Computed values

| compound | space group | system | theory | result | experimental value |
|---|---|---|---|---|---|
| InHf3S6 | P-31m | - | DFT-r2SCAN | ΔH<sub>f</sub> -1.59 eV/atom | - |
| Ag<sub>3</sub>O | P6<sub>3</sub>/m, hexagonal | - | DFT-r2SCAN | V/N 15.2 Å³/atom | Ag3O (P-31m): volume 15.16 Å³/atom (diffraction) |
| Ba<sub>4</sub>NaB<sub>3</sub>N<sub>6</sub> | Im-3m, cubic | - | an estimate of the light of Eu²⁺ (r2SCAN+U ΔSCF, scaled to measurement, and a learned potential's force constants for a structure that it relaxed and DFT didn't) | estimated E<sub>em</sub>(Eu²⁺, 5d → 4f) 1.92 eV | - |
| MgZnO2 | R-3m | - | DFT-r2SCAN | V/N 9.5 Å³/atom | - |
| ZnRhTh | Pnma, orthorhombic | - | DFT-r2SCAN | magnetic moment per atom 0.00 μ_B/atom | - |
| AlScZn<sub>3</sub>O<sub>6</sub> | R3m, rhombohedral | - | r2SCAN+rVV10 | V/N 11.1 Å³/atom | - |
| Hf2IrPt5 | P-62m | (10-10) surface | DFT-r2SCAN | γ<sub>surf</sub> 2.38 J/m² | - |
| Zr<sub>2</sub>ON<sub>2</sub> | Iba2, orthorhombic | Zr-site Sc (ScZr) | r2SCAN, against HSE06's band edges | acceptor ionization energy 0.22 eV; min(E<sub>T</sub> − E<sub>V</sub>, E<sub>C</sub> − E<sub>T</sub>) for the deepest defect level 0.22 eV | - |
| Pb2LuNbO6 | R3 | - | DFT-HSE06 | calculated lowest direct bandgap 4.04 eV | - |
| TcLiO<sub>2</sub>F<sub>4</sub> | P-42<sub>1</sub>m, tetragonal | - | r2SCAN+rVV10 | calculated band gap 2.95 eV | - |
| Ir<sub>3</sub>Ca<sub>2</sub>Si | R-3m, rhombohedral | (10-11) surface plane | DFT-r2SCAN | γ<sub>surf</sub> 1.41 J/m² | - |
| NaLuO2 | Fd-3m | - | DFT-r2SCAN | hydrogenic donor binding energy 50.91 meV; orbit radius of a donor electron in the hydrogenic model 10.3 Å; effective static dielectric constant seen by a point charge 13.7 | - |
| TiZnSb<sub>2</sub>O<sub>6</sub> | R3, rhombohedral | - | DFT-HSE06 | calculated lowest direct bandgap 3.93 eV | - |
| Cu<sub>5</sub>TlSe<sub>3</sub> | P1, triclinic | - | DFT-r2SCAN | calculated lowest direct bandgap 0.34 eV | - |
| CsCl-type RhYb | - | - | r2SCAN+rVV10 | V/N 18.6 Å³/atom | - |
| Cu<sub>4</sub>SrBa | P6/mmm, hexagonal | - | DFT-r2SCAN | ΔH<sub>f</sub> -0.01 eV/atom | - |
| K<sub>5</sub>NaI<sub>6</sub>O<sub>18</sub> | P3, trigonal | - | DFT-r2SCAN | magnetic moment per atom 0.00 μ_B/atom | - |
| RaPtP | P213 | - | DFT-r2SCAN | calculated band gap 0.00 eV | - |
| CdIn2S4 | I-4 | (100) surface | r2SCAN+rVV10 | IE (semilocal DFT) 7.29 eV; electron affinity (semilocal DFT) 5.29 eV | - |
| AlVO<sub>4</sub> (aluminum vanadate) | C2/m, monoclinic | (001) surface plane | band alignment in G0W0 (on r2SCAN's bands) | G0W0 ionization potential 8.34 eV; E<sub>vac</sub> − E<sub>CBM</sub> (G0W0, most stable face) 4.14 eV | - |
| SnZrSb | Pnma, orthorhombic | - | DFT-PBEsol | ΔH<sub>f</sub> -0.54 eV/atom | - |
| +0.6%-strained Si with Ga concentration 4×10¹³ cm⁻³ | - | - | VASP (r2SCAN) | impurity binding energy 39.3 meV; r<sub>rms</sub> 2.68 nm | - |
| PbCdSb<sub>2</sub>P<sub>12</sub> | Pnma, orthorhombic | - | DFT-r2SCAN | calculated band gap 0.71 eV | - |
| A15 Mo<sub>3</sub>Ge | - | - | DFT-r2SCAN | ΔH<sub>f</sub> -0.15 eV/atom | formation enthalpy -21 kJ/mol |